First-principles data

With PBE, we obtain for a 2D sheet of bismuth sulfide an average distance from each atom to its closest neighbor of 2.797 Å, a thickness t measured between outermost atomic centres of 6.637 Å, a lattice constant a of 4.052 Å and a first-shell ⟨d⟩ at the S site of 2.874 Å.
With PBEsol, we obtain for magnesium nickel iron oxide (MgNiFe₄O₈) in F-43m a calculated band gap of 0.00 eV. Experiment gives MgNiFe4O8 (alloy, Fd-3m) a band gap of 1.85 eV (nanostructure, diffuse reflectance).
With MACE-MPA-0 (machine-learned potential), we obtain for hexagonal NiMg₂ ((11-20) biaxial strain, ε = +0.5%) an energy difference ΔE with respect to the unstrained lattice of 0.322 meV per atom and a mean in-plane stress σ_∥ (positive = tensile) of 0.590 GPa.
With PET-OMat-S (machine-learned potential), we obtain for zirconium tantalum silicide (ZrTa₂Si₆) in C222 a bulk modulus K of 161 GPa.
With PET-OMat-S (machine-learned potential), we obtain for lanthanum vanadium chromium oxide (La₂VCrO₆) in P4/mmm a volume of 12.2 Å^3/atom.
Calculations on 10H-ZnS in P63mc with MACE-MPA-0 (machine-learned potential) yield a volume of 20.2 Å^3/atom. When it is measured, the volume is 19.76 Å³/atom (10-layer polytype, diffraction).
Calculations on SnGe in P3m1 (-1% biaxial strain in the (0001) plane) with r2SCAN yield a lattice constant a of 4.273 Å, a c of 14.37 Å, a mass per unit volume of 5.590 g cm⁻³, an average distance from each atom to its closest neighbor of 2.592 Å, a shortest Ge–neighbor distance in the first coordination shell of 2.487 Å and a maximum first-shell bond length around germanium of 2.655 Å.
Calculations on intermetallic MgMo₄Al in C2/m ((001) biaxial strain, ε = +1.2%) with PET-OMat-S (machine-learned potential) yield a volume of 16.5 Å^3/atom.
Calculations on lanthanum niobium oxide (La₃NbO₇) in Cmcm ((001) biaxial strain, ε = -1.2%) with PBEsol yield a volume of 14.4 Å^3/atom. Measurements on unstrained La3NbO7 (Cmcm) find a volume of 15.01 Å³/atom (diffraction).
Calculations on yttrium scandium gallium nitride (YSc₃GaN₅) in R3m with PBEsol yield a volume of 11.4 Å^3/atom.
Calculations on SnSi₃C₂Ge₂ in P3m1 with rev-vdW-DF2 yield an E_form of 0.17 eV per atom.
Calculations on Co₃Li₄OF₈ in Cm ((100) biaxial strain, ε = +2%) with r2SCAN+rVV10 yield a net magnetization of 0.56 μB/atom.
With r2SCAN, we obtain for intermetallic ReZn in Pm-3m (same cell size and shape as MnZn) a near-Fermi-level density of states (DOS, window half-width ≈ 0.2 eV) of 0.893 states/eV per atom and a mean magnitude of the group velocity on the Fermi surface of 5.544 10⁵ m/s.
With SCAN, we obtain for titanium tungsten nitride (TiWN₂) in R-3m (external pressure of 4.5 GPa) a near-Fermi-level density of states (DOS, window half-width ≈ 0.2 eV) of 0.505 states/eV per atom.
With r2SCAN, we obtain for 27R-silicon carbide ((0001) biaxial strain, ε = +3%) a harmonic mean of the directional hole effective masses of 0.506 mₑ, an energy difference ΔE with respect to the unstrained lattice of 33.67 meV per atom and a mean in-plane stress σ_∥ (positive = tensile) of 16.49 GPa. Measurements on unstrained SiC (6H, P63mc) find a hole mass of 1 m_e (single overall value).
Calculations on HZO in P2₁/m (ε_[100] = +1%, uniaxial) with PBEsol yield a lattice constant a of 5.205 Å, a b lattice parameter of 3.567 Å, a c of 7.129 Å, a mass per unit volume of 8.374 g cm⁻³, an average distance from each atom to its closest neighbor of 2.060 Å and a shortest Hf–neighbor distance in the first coordination shell of 2.053 Å.